the Mg-Pd-Zn-Ga compound MgPd4Zn2Ga (space group P4/mmm) was studied in v2-sregTM, where its mean density of states in a window of roughly ±0.4 eV centred on E_F equals 0.308 states/eV per atom.
Cu substituting for Ge in α-PbO2-type GeO2 (space group Pbcn) (1 in 8) was studied in r2SCAN+D3(BJ)-ATM, where its total magnetic moment per cell equals 1.014 μ_B and its maximum local spin moment equals 0.661 μ_B.
Ga substituting for Ge in L12 Ni3Ge (space group Pm-3m) (12.5% Ga) was studied in DFT (PBEsol), where its mean density of states in a window of roughly ±0.4 eV centred on E_F equals 0.780 states/eV per atom.
Within EAM (force field), the (100) face of Ag-Cu compound Ag3Cu (space group P4/nmm) (5.7 Å film) is found to have a surface energy γ of 1.08 J m⁻².
Within DFT (r2SCAN), P_Ta in Mn2Ta2O7 (manganese tantalum oxide) (space group C2/m) (1 in 6) (remark: not the ground state) is found to have an energy of substitution of 1.90 eV.
Within DFT (PBEsol), Pt_Ag in wurtz-stannite AgCd2GaS4 (1 in 4) is found to have an energy of substitution of 1.58 eV.
Within DD-RSH-CAM, Se_V in CaV2O5 (calcium vanadium oxide) (space group Pmmn) (1 in 8) (remark: doubtful) is found to have a calculated maximum gap around the Fermi energy of 3.778 eV.
Within DFT (r2SCAN), the (010) face of Fe2P2O7 (space group C2/m) (8.0 Å film) (remark: doubtful: the cells may differ in a second way, such as a distortion that only some of them made, so their differences needn't come from the stated change) is found to have an EA of 3.42 eV.
Within DFT (PBEsol), Cd_Ag (site 3 of 4) in Ag2F5 (silver fluoride) (space group P-1) (1 in 8) is found to have a lattice constant a of 5.884 angstrom, a unit-cell parameter b of 5.889 angstrom, a unit cell dimension c of 7.550 angstrom, an average distance from the impurity site to the 4 nearest atoms of 2.156 angstrom and a relative variation of the volume per atom of -0.204 %.
Neutral V_Ge (site 2 of 3) in Sn3Ge3Si8 (space group R3m) (42-atom cell) was studied in DFT (PBEsol), where its mean density of states in a window of roughly ±0.4 eV centred on E_F equals 0.178 states/eV per atom.
Within DFT (PBEsol), neutral Rh_Pt in YRhPtSi2 (yttrium rhodium platinum silicide) (space group I-4m2) (25-atom cell, from the pure elements) is found to have a formation enthalpy of -0.21 eV.
Within DFT (r2SCAN), a (101) thin film of Mn-Fe-Al compound MnFe2Al3 (about 8 Å thick ({310} on the underlying cubic axes), with Cd for the outermost Al) (remark: doubtful: the cell isn't fully relaxed) is found to have a workfunction of 4.20 eV.
Within r2SCAN+SOC, the (010) face of Cs2Pb2STe2 (space group C2/m) (7.9 Å film) (remark: doubtful: it includes the strain energy of another functional's geometry) is found to have a surface energy γ of 0.16 J m⁻².
Within DFT (r2SCAN), a neutral O vacancy (next to 1 Mn and 1 Nb) in Ba3MnNb2O9 (space group P-3m1) (30-atom cell) is found to have an average nearest-neighbor outward relaxation at the defect site of 0.110 angstrom and a largest host-atom relaxation distance of 0.137 angstrom.
Within r2SCAN+SOC, the (010) surface of Sr2PtZn (space group P21/m) (8.8 Å film) is found to have a mean density of states in a window of roughly ±0.2 eV centred on E_F of 0.422 states/eV per atom.
Within DFT-LDA, In_Zn in SrZn2P2 (strontium zinc phosphide) (space group P-3m1) (1 in 12) (remark: doubtful) is found to have a calculated maximum gap around the Fermi energy of 0.337 eV. In experiments on undoped SrZn2P2 (P-3m1), the band gap is 1.7 eV (powder, diffuse reflectance).
Within HSE06+D3, ordered WS1.5Te0.5 (space group P2/m) is found to have a calculated electronic band gap of 1.26 eV.
Cd substituting for Ag in LaPt4Ag (space group F-43m) (1 in 4) was studied in BLYP, where its mean density of states in a window of roughly ±0.4 eV centred on E_F equals 0.593 states/eV per atom.
Within DFT (r2SCAN), Yb2Ni4As3P (space group Amm2) is found to have a mean bond length at the As site for 5-fold coordination of 2.382 angstrom.
The (100) face of Pt-Ni-Cu-Al compound Pt2Ni2Cu5Al (space group C2) (8.4 Å film) was studied in EAM (force field), where its surface energy γ equals 1.88 J m⁻².
ordered Fr2KI2.5Cl0.5 (space group P-3m1) was studied in hybrid DFT (HSE06), where its mixing energy relative to Fr2KI3 and Fr2KCl3 in the P-3m1 structure equals 13.13 meV per atom.
The (010) face of Cd2HgS3 (cadmium mercury sulfide) (space group Cmc2_1) (7.2 Å film) was studied in hybrid DFT (HSE06), where its calculated minimum direct band gap equals 2.279 eV.
Within hybrid DFT (HSE06), Ga_Zn (site 1 of 2) in Cu-Zn compound Cu13Zn3 (space group P-6m2) (1 in 9) is found to have a mean density of states in a window of roughly ±0.4 eV centred on E_F of 0.226 states/eV per atom.
Ba substituting for K (next to 6 Cl) in K5AuCl4 (space group C2/m) (1 in 25) was studied in DFT (r2SCAN), where its lattice constant a equals 15.09 angstrom, its unit-cell parameter b equals 4.484 angstrom, its unit cell dimension c equals 11.15 angstrom, its average distance from the impurity site to the 6 nearest atoms equals 3.077 angstrom and its relative variation of the volume per atom equals 1.355 %.